Computed values

[GGA-PBEsol] Mn1 O4 Rb6 (space group P6_3mc) (remark: not the ground state): calculated density = 4.423 g/cc, ⟨dNN⟩ = 2.415 Å, length of lattice vector a = 8.970 Å, lattice parameter c = 6.808 Å, average distance from the Rb site to its 3 nearest neighbors = 2.869 Å
[MACE-MPA-0 (machine-learned potential)] In1 N7 Sc6 (space group Immm), pressure: 12 GPa: mean atomic volume = 11 Å³/atom
[HSE06] Al3 Ga1 Sb4 (space group Pmm2): calculated band gap = 0.0 eV
[revPBE] W5Mo2 (space group Fmmm): electronic density of states near the Fermi level (within about 0.2 eV) = 0.491 states/eV per atom
[GGA-PBE] Co2 Cu1 Ni2 (space group R3m), -0.75% (0001) biaxial strain: electronic density of states near the Fermi level (within about 0.2 eV) = 1.000 states/eV per atom, spin polarization near the Fermi level = -67.11 %, maximum local spin moment = 1.634 μB
[rSCAN] Ir7 Pt1 (space group Cmmm), -2.4% (010) biaxial strain: calculated band gap = 0.0 eV
[rigid-ion Morse (force field)] rhombohedral CuScO2: mean atomic volume = 13 Å³/atom [lab value: volume 12.75 Å³/atom (diffraction)]
[SevenNet-l3i5 (machine-learned potential)] LiNbCl6 (space group R-3): mean atomic volume = 26 Å³/atom
[r²SCAN] KBBF (KBe2BO3F2) (space group R32): mean atomic volume = 12 Å³/atom [lab value: volume 11.78 Å³/atom (diffraction)]
[GGA-PBEsol] ZrSSe, sheet, +0.5% biaxial strain in its plane: calculated band gap = 0.6 eV
[GGA-PBE] S1 Se3 Si2 (space group C2): directionally averaged hole effective mass (harmonic mean) = 1.060 m0
[PET-OMat-S+D3(BJ) (machine-learned potential)] In2Ga4AlN7 (space group Imm2): lowest zone-centre optic mode frequency (negative when imaginary) = 72.88 cm-1
[r²SCAN+rVV10] Bi1 Fe2 La1 O6 (space group R3): net magnetic moment μ = 0.6 μB/atom
[PBE+D3(BJ)] Cu1 F4 In1 (space group C2/m): calculated band gap = 0.0 eV
[GGA-PBEsol] Cu1 Pt1 (space group P6_3/mmc), with the lattice vectors of CoCu: electronic density of states near the Fermi level (within about 0.2 eV) = 0.323 states/eV per atom, average Fermi velocity = 9.431 10⁵ m/s
[GGA-PBE] Ni1 Pt1 Si2 (space group Pmn2_1), Pm-ordered, unlike-pair fraction 100%: electronic density of states near the Fermi level (within about 0.4 eV) = 0.300 states/eV per atom, energy relative to the Pmc21 ordering = 12.90 meV/atom
[MACE-MPA-0 (machine-learned potential)] C2 Si1 Sn1 (space group P-4m2), +1.5% (110) biaxial strain: mean atomic volume = 13 Å³/atom
[GGA-PBEsol] B20 CoSi (space group P213), -1.5% biaxial strain in the (001) plane: strain-induced change in total energy = 6.923 meV/atom, average in-plane stress (tensile positive) = -7.079 GPa
[GGA-PBE] diamond cubic Si: mean atomic volume = 21 Å³/atom [lab value: volume 20.02 Å³/atom (298 K, diffraction)]
[PBE+D3(BJ)] α-SnO (space group P4/nmm), -1.6% biaxial strain in the (001) plane: mean atomic volume = 17 Å³/atom [lab value: unstrained SnO (P4/nmm): volume 18.13 Å³/atom (296 K, diffraction)]
[LAK] Mn3GaN (space group Pm-3m) (remark: doubtful): mean atomic volume = 14 Å³/atom [lab value: volume 11.85 Å³/atom (diffraction)]
[LDA] Pt1 S2 (space group P-3m1), ε_biax = +2% in the (0001) plane, all other strains zero: strain-induced change in total energy = 13.49 meV/atom, average in-plane stress (tensile positive) = 6.317 GPa
[RPBE] Hf1 O6 Sr2 Ti1 (space group P4/mmm), pressure: 5 GPa (remark: doubtful): directionally averaged hole effective mass (harmonic mean) = 1.244 m0
[WC] LaMg2 (space group P63/mmc), on the lattice of CaMg2: calculated band gap = 0.0 eV [lab value: unstrained LaMg2 (C15, Fd-3m): band gap 0 eV (a metal, no gap)]
[GGA-PBEsol] LiSbHf2O6 (space group I-42m): conduction-band effective mass = 0.47 m0
[PET-OMat-S (machine-learned potential)] HgZnTe2 (space group P3m1): mean atomic volume = 33 Å³/atom
[PBE+U] Mn1 O10 V4 (space group C2/m): length of lattice vector a = 20.23 Å, length of lattice vector b = 3.651 Å, lattice parameter c = 9.990 Å, conventional unit-cell parameter β = 98.30 deg
[GGA-PBEsol] FeB-type TiSi (space group Pnma), +1.5% biaxial strain in the (010) plane: calculated band gap = 0.0 eV [lab value: unstrained TiSi (Pnma): band gap 0 eV (metallic, no gap)]
[r²SCAN] Pb6S5Se (space group C2/m): mean atomic volume = 27 Å³/atom
[r²SCAN0] MgSiN2 (space group P3m1): calculated band gap = 3.8 eV [lab value: MgSiN2 (wurtzite-type superstructure, orthorhombic, Pna21): band gap 5.6 eV (powder, X-ray absorption and emission spectroscopy)]
[WC] Ag3 Zn1 (space group Pm-3m): lowest zone-centre optic mode frequency (negative when imaginary) = 115.1 cm-1
[r²SCAN] In3 Sn1 (space group Cmmm), -0.75% (010) biaxial strain: electronic density of states near the Fermi level (within about 0.2 eV) = 0.411 states/eV per atom, average Fermi velocity = 10.83 10⁵ m/s, average in-plane stress (tensile positive) = -0.633 GPa